DFT results

Q: What does r2SCAN give for rhombohedral Al$_{3}$Ga$_{2}$N$_{2}$P$_{3}$ (R3m, No. 160)?
A: The density is 3.459 g/cm³, the mean distance to the nearest neighbour is 2.116 Å, the lattice constant a is 3.577 Å, the lattice constant c is 44.35 Å and the mean distance from the N site to its 4 nearest neighbours is 2.079 Å.

Task: estimate the r2SCAN result for tetragonal As$_{4}$SiSnZn$_{2}$ (I$\bar{4}$2m, No. 121) (biaxial ε$_{∥}$ = +1.6%, (001) plane) (remark: without LO-TO splitting).
Answer: highest zone-center phonon frequency 396 cm-1

Task: estimate the PET-OMAD-S (machine-learned potential) result for orthorhombic AuMoTi$_{2}$ (Ama2, No. 40).
Answer: lowest optical phonon at the zone centre (negative if imaginary) 82.58 cm⁻¹

Task: estimate the HSE06 result for cubic AuPdZr$_{2}$ (Fm$\bar{3}$m, No. 225).
Answer: formation energy -0.54 eV/atom

Task: estimate the HSE06 result for rhombohedral CSn (R3m, No. 160).
Answer: calculated band gap 1.62 eV

Measurements on unstrained SeV (P63/mmc) find a volume of 16.59 Å³/atom (diffraction).
Q: What does r2SCAN give for hexagonal SeV (P6$_{3}$/mmc, No. 194) (+2% [0001] uniaxial strain) (remark: not the ground state)?
A: The volume is 19.4 Å³/atom.

Q: What does HSE06 give for cubic Ni$_{4}$O$_{8}$SiSn (F$\bar{4}$3m, No. 216) (under an applied pressure of 4 GPa)?
A: The largest spin moment on one atom is 1.728 μB.

Task: estimate the LDA result for orthorhombic CSiW$_{2}$ (Imm2, No. 44).
Answer: volume 12.3 Å³/atom

Task: estimate the r2SCAN result for rhombohedral CGeSi$_{6}$ (R3m, No. 160) (+2.4% [1$\bar{1}$00] uniaxial strain, lateral dimensions fixed).
Answer: density of states within about 0.2 eV of the Fermi level 0.037 states/eV per atom, energy relative to the unstrained cell 5.975 meV/atom and uniaxial stress, positive in tension 4.303 GPa

Q: What does vdW-DF2 give for Si (Ia-3) (+1% biaxial strain in the (111) plane)?
A: The energy relative to the unstrained cell is 2.107 meV/atom and the mean in-plane stress, positive in tension is 1.614 GPa.

Task: estimate the r²SCAN+D3(BJ) result for monoclinic MoNb$_{2}$S$_{6}$ (Cm, No. 8).
Answer: density 4.656 g/cm³, mean distance to the nearest neighbour 2.432 Å, lattice constant a 12.25 Å, lattice constant b 3.277 Å, lattice constant c 9.689 Å and β of the conventional cell 119.6 °

Q: What does rSCAN give for LiAg3 (Pm-3m) (on the lattice of PtAg3) (remark: doubtful)?
A: The density of states within about 0.2 eV of the Fermi level is 0.325 states/eV per atom and the mean Fermi velocity is 10.08 10⁵ m/s.

Q: What does PBEsol give for tetragonal AsFe$_{5}$Si (P4/mmm, No. 123) (biaxial ε$_{∥}$ = -3%, (001) plane)?
A: The lattice constant a is 3.593 Å, the lattice constant c is 6.441 Å, the density is 7.635 g/cm³, the mean distance to the nearest neighbour is 2.397 Å, the shortest distance from Si to its first shell of neighbours is 2.450 Å and the longest distance from Si to its first shell of neighbours is 2.540 Å.

Task: estimate the GFN1-xTB (tight binding) result for orthorhombic S$_{3}$W (Imma, No. 74).
Answer: volume 19.4 Å³/atom

Q: What does rSCAN give for hexagonal C$_{2}$GaGeW$_{4}$ (P$\bar{6}$m2, No. 187) (lattice parameters set to V$_{4}$GaGeC$_{2}$ values)?
A: The density of states within about 0.2 eV of the Fermi level is 0.449 states/eV per atom.

Task: estimate the GAM result for tetragonal Ir$_{2}$PdSi$_{2}$ (P4/mbm, No. 127) (lattice parameters set to Co$_{2}$PdSi$_{2}$ values).
Answer: density of states within about 0.2 eV of the Fermi level 0.285 states/eV per atom

Q: What does PBEsol give for tetragonal As$_{4}$Cu$_{2}$SiSn (I$\bar{4}$2m, No. 121)?
A: The volume is 21.7 Å³/atom.

Q: What does r²SCAN+D3(BJ)-ATM give for LaBi2O4Br (P4/mmm) (-1.6% uniaxial strain along [100])?
A: The lowest optical phonon at the zone centre (negative if imaginary) is 53.81 cm⁻¹, the mean electronic relative permittivity is 5.492 and the long-wavelength refractive index (mean over directions) is 2.343.

Task: estimate the rVV10 result for monoclinic AsSi (under an applied pressure of 1.5 GPa).
Answer: lowest optical phonon at the zone centre (negative if imaginary) 67.74 cm⁻¹

Task: estimate the PBEsol result for tetragonal GaInNa$_{2}$Te$_{4}$ (I$\bar{4}$2m, No. 121).
Answer: calculated smallest direct gap 0.583 eV

Experiment gives AlTi (P4/mmm) a Young's modulus of 175.6 GPa. Experiment gives AlTi (γ, P4/mmm) a shear modulus of 70.1 GPa.
Task: estimate the r2SCAN result for hexagonal AlTi (P6$_{3}$/mmc, No. 194).
Answer: density of states within about 0.2 eV of the Fermi level 1.026 states/eV per atom, mean Fermi velocity 3.369 10⁵ m/s, shear modulus (Hill average) 52.12 GPa, Young's modulus (Hill average) 135.6 GPa, elastic constant C11 148.8 GPa and elastic constant C12 94.95 GPa

Task: estimate the r2SCAN result for orthorhombic Li$_{3}$Se$_{2}$TaTe$_{2}$ (Cmm2, No. 35) (-0.75% [010] uniaxial strain).
Answer: energy relative to the unstrained cell 0.071 meV/atom and uniaxial stress, positive in tension -0.089 GPa

Task: estimate the PBEsol result for tetragonal AlAuIn$_{4}$Te$_{8}$ (P$\bar{4}$2m, No. 111) (remark: without LO-TO splitting).
Answer: highest zone-center phonon frequency 306 cm-1

When unstrained FeNi (alloy, Fm-3m) is measured, the saturation moment per atom is 1.64 μB (magnetic induction).
Task: estimate the HSE06 result for tetrataenite (FeNi) (shear strain of +2.4% between the [001] and [100] directions) (remark: doubtful: it relaxed to a cell whose proportions differ from the given one's by over 8%).
Answer: net magnetic moment 2.06 μB/atom

Q: What does HSE06 give for tetragonal Co$_{3}$Ga$_{4}$Mn (P4/mmm, No. 123) (remark: doubtful)?
A: The lowest optical phonon at the zone centre (negative if imaginary) is 67.28 cm⁻¹.

Task: estimate the PBEsol result for Mg3Ge2CN6 (C2/m).
Answer: mean electronic relative permittivity 5.479 and long-wavelength refractive index (mean over directions) 2.341

Task: estimate the r2SCAN result for orthorhombic IrV (-0.5% [100] uniaxial strain).
Answer: lowest optical phonon at the zone centre (negative if imaginary) 121.7 cm⁻¹

Q: What does HSE06+D3(BJ) give for monoclinic Bi$_{3}$S$_{3}$SbTe$_{3}$ (Pm, No. 6) (-2.4% [010] uniaxial strain, lateral dimensions fixed)?
A: The calculated smallest direct gap is 0.828 eV.

Q: What does HSE06 give for trigonal AlCo$_{2}$Ge$_{2}$ (P$\bar{3}$m1, No. 164)?
A: The density of states within about 0.2 eV of the Fermi level is 0.264 states/eV per atom, the shear modulus (Hill average) is 76.62 GPa, the Young's modulus (Hill average) is 197.7 GPa, the elastic constant C11 is 235.7 GPa, the elastic constant C12 is 74.62 GPa and the elastic constant C13 is 113.8 GPa.

Q: What does PET-OMat-S (machine-learned potential) give for SrLaAuSTe2 (Cmcm) (-1.6% biaxial strain in the (001) plane)?
A: The volume is 28.9 Å³/atom.

Q: What does PBEsol give for rhombohedral ordered Cd$_{0.4}$Zn$_{0.6}$O (R3m, No. 160)?
A: The formation energy is -1.24 eV/atom.

Q: What does PBEsol give for Na2AgF3 (Immm)?
A: The lowest optical phonon at the zone centre (negative if imaginary) is 75.99 cm⁻¹, the mean electronic relative permittivity is 2.634 and the long-wavelength refractive index (mean over directions) is 1.623.